First-principles data

* Co2 Ru1 in Amm2: DFT-LDA a-axis lattice constant 3.967 Å, lattice parameter b 2.544 Å, c-axis lattice parameter 13.06 Å, crystal density 11.04 g/cm^3, average nearest-neighbor distance 2.449 Å
* Mo3 Se5 Te3 W1 in P3m1: rev-vdW-DF2 a-axis lattice constant 3.389 Å, c-axis lattice parameter 26.82 Å, crystal density 7.775 g/cm^3, average nearest-neighbor distance 2.595 Å
* rammelsbergite (NiAs$_{2}$) in Pnnm, ε_[010] = +2.4%, uniaxial: DFT (PBEsol) a-axis lattice constant 4.687 Å, lattice parameter b 5.892 Å, c-axis lattice parameter 3.517 Å, crystal density 7.130 g/cm^3, average nearest-neighbor distance 2.359 Å, minimum first-shell distance around Ni 2.359 Å [measured: NiAs2 (Pnnm): a = 4.758, b = 5.795, c = 3.544 Å (on the paper's own axes); unstrained NiAs2 (rammelsbergite, Pnnm): density = 7.091 g/cm³ (300 K)]
* Ge1 Si1 Ti2 in Pmmm, biaxial ε$_{∥}$ = -0.5%, (001) plane: DFT (PBEsol) a-axis lattice constant 3.609 Å, lattice parameter b 3.754 Å, c-axis lattice parameter 4.385 Å, crystal density 5.491 g/cm^3, average nearest-neighbor distance 2.604 Å, minimum first-shell distance around Si 2.604 Å